In the lab, S (Fddd) shows a volume of 25.78 Å³/atom (diffraction). DFT (LDA) gives elemental sulfur (P3₂21) (remark: doubtful: it relaxed to a cell whose proportions differ from the given one's by over 8%) a volume of 21 Å³ per atom.
DFT-PBEsol predicts that MgAl₂Se₄ (I4̄2m) has a volume of 25 Å³ per atom.
DFT-PBEsol predicts that BaSrGa₄S₄Se₄ (C222) (at a pressure of 4 GPa) has a volume of 23 Å³ per atom.
Experimentally, CoPt3 (Pm-3m) has a volume of 14.06 Å³/atom (diffraction). DFT-r2SCAN predicts that CoPt₃ (I4/mmm) has a volume of 14 Å³ per atom.
DFT-PBEsol predicts that Cs₂PbBr₂At₂ (I4/mmm) (at a pressure of 1.5 GPa) has a volume of 43 Å³ per atom.
HISS predicts that HfTi₂Fe₃Al₆ (Imm2) has a volume of 13 Å³ per atom.
r²SCAN+D3(BJ) gives WVSe₃Te (P3m1) a volume of 22 Å³ per atom.
DFT-PBEsol predicts that KBaSeCl (P4/mmm) has a volume of 33 Å³ per atom.
PET-OMAD-S+D3(BJ) (machine-learned potential) gives indium gallium zinc oxide (R3m) (ε_[0001] = -1%, uniaxial) a volume of 11 Å³ per atom.
DFT-HSE06 predicts that HfTi₂C₃ (P3m1) has a volume of 14 Å³ per atom.
DFT-r2SCAN predicts that Au₂Ge₂BiSb (Pm) (ε_[001] = +1%, uniaxial) has a volume of 23 Å³ per atom.
DFT-PBEsol gives In₂C₃ (C2/m) a volume of 16 Å³ per atom.
PET-OMat-S (machine-learned potential) gives PtCu₄ (I4/m) a volume of 13 Å³ per atom.
SCAN predicts that HfAlC2 (P4/mmm) has a volume of 11 Å³ per atom.
OFR2 gives Mg2ScWS3O3 (P1) a volume of 16 Å³ per atom.
EAM (force field) gives Ta₃Mo₂ (R3̄m) a volume of 17 Å³ per atom.
DFT-HSE06 predicts that Mg₂ZnHg₃Se₃Te₃ (Cm) has a volume of 30 Å³ per atom.
PET-OMAD-S (machine-learned potential) predicts that BeRu₃Ti₄ (Im3̄m) has a volume of 14 Å³ per atom.
MACE-MPA-0+D3(BJ) (machine-learned potential) predicts that NaAgNb₆O₁₆ (C2) has a volume of 13 Å³ per atom.
DFT-PBEsol gives digallium pentatelluride (I4/m) a volume of 30 Å³ per atom.
AM05 gives NbMoSi₂ (Imm2) a volume of 16 Å³ per atom.
DFT-HSE06 predicts that PbSnSeS (C2/m) has a volume of 27 Å³ per atom.
Tersoff (force field) predicts that GeSi₃ (P3m1) (under biaxial strain of +1.2% in the (0001) plane) has a volume of 21 Å³ per atom.
DFT (LDA) predicts that Ba₂Mg₂AlGa₅ (C222) has a volume of 22 Å³ per atom.